First-principles data

cubic Bi2Ni (Pa-3), (110) facet, 6.9 Å slab; hybrid DFT (HSE06); density of states within about 0.4 eV of the Fermi level 0.353 states/eV per atom
triclinic In3S2SeTe (P-1); DFT (LDA); density of states within about 0.4 eV of the Fermi level 0.218 states/eV per atom
monoclinic Ni2TaTe3 (P21/m); r²SCAN+D3(BJ); density of states within about 0.4 eV of the Fermi level 0.520 states/eV per atom
MoRuCoSi3 (R3m), Mn substituting for Mo (4-fold site), 1 in 6; hybrid DFT (HSE06); density of states within about 0.4 eV of the Fermi level 0.237 states/eV per atom
trigonal AsGaIn2P2 (P-3m1), tin dopant on an arsenic site, 1-in-4 replacement; BEEF-vdW; density of states within about 0.4 eV of the Fermi level 0.434 states/eV per atom
YRu2CP (C2/c), Ca substituting for Y, 1 in 6; DFT (PBEsol); density of states within about 0.4 eV of the Fermi level 0.384 states/eV per atom
orthorhombic Al2Ir2MgNiZr3 (Amm2); DFT (PBEsol); density of states within about 0.4 eV of the Fermi level 0.614 states/eV per atom
UVC2 (Pnma); HSEsol (remark: doubtful: the average over energy may be far from the value at the Fermi level itself, and can even change the other way); density of states within about 0.4 eV of the Fermi level 0.541 states/eV per atom
tetragonal Ta3Ti (P4/mmm), neutral tantalum vacancy (next to 4 Ta and 4 Ti), periodic cell with 32 atoms; r²SCAN+SOC; density of states within about 0.4 eV of the Fermi level 1.380 states/eV per atom
triclinic Hf2S5TaTe (P1), selenium dopant on a sulfur site (site 2 of 5), 1-in-20 replacement; vdW-DF-C09 (remark: doubtful: the cells may differ in a second way, such as a distortion that only some of them made, so their differences needn't come from the stated change); density of states within about 0.4 eV of the Fermi level 0.276 states/eV per atom
monoclinic Au8Hf2Zn (C2/m); hybrid DFT (HSE06); density of states within about 0.4 eV of the Fermi level 0.248 states/eV per atom
rhombohedral BiF6Ni (R-3), zinc dopant on a nickel site, 1-in-4 replacement; r²SCAN+rVV10; density of states within about 0.4 eV of the Fermi level 0.186 states/eV per atom
trigonal Mo3NbS2Se6 (P3m1), neutral interstitial molybdenum, periodic cell with 36 atoms; r²SCAN+rVV10; density of states within about 0.4 eV of the Fermi level 0.239 states/eV per atom
orthorhombic CoPSc (Pnma), neutral scandium vacancy, periodic cell with 24 atoms; HISS; density of states within about 0.4 eV of the Fermi level 0.301 states/eV per atom
hexagonal Se4Ti3 (P63/m), rhenium dopant on a titanium site, 1-in-12 replacement; HSE12; density of states within about 0.4 eV of the Fermi level 0.337 states/eV per atom
cubic S3SiSr (Pm-3m); DFT (PBEsol); density of states within about 0.4 eV of the Fermi level 0.386 states/eV per atom
monoclinic S3Se5Ta2W2 (Pm), neutral tungsten vacancy (next to 1 S and 5 Se), periodic cell with 24 atoms; TM; density of states within about 0.4 eV of the Fermi level 0.486 states/eV per atom
awaruite (FeNi3); r²SCAN+rVV10; density of states within about 0.4 eV of the Fermi level 0.601 states/eV per atom; spin polarisation near the Fermi level -56.72 %; largest spin moment on one atom 3.198 μB; vs experiment: ordered moment 2.97 μB (for Fe, neutron diffraction)
La2AuGa7 (P-4m2), neutral La vacancy, 30-atom cell; hybrid DFT (HSE06); density of states within about 0.4 eV of the Fermi level 0.276 states/eV per atom
orthorhombic Ag4BiSb3Sr2 (C222), arsenic dopant on an antimony site (4-fold site), 1-in-9 replacement; DFT (PBEsol) (remark: doubtful); density of states within about 0.4 eV of the Fermi level 0.239 states/eV per atom
cubic Co4CuTa (F-43m); DFT (PBEsol); density of states within about 0.4 eV of the Fermi level 1.245 states/eV per atom; spin polarisation near the Fermi level -44.05 %; largest spin moment on one atom 0.763 μB
tetragonal Bi2O2Te (I4/mmm), sulfur dopant on a tellurium site, 1-in-5 replacement; DFT (r2SCAN); density of states within about 0.4 eV of the Fermi level 0.023 states/eV per atom
orthorhombic Ba2Ge4PbRh2Sn (Amm2); LDA (VWN); density of states within about 0.4 eV of the Fermi level 0.442 states/eV per atom
trigonal AlTe2Zr6 (P31m), bromine dopant on a tellurium site, 1-in-6 replacement; r²SCAN-L; density of states within about 0.4 eV of the Fermi level 0.793 states/eV per atom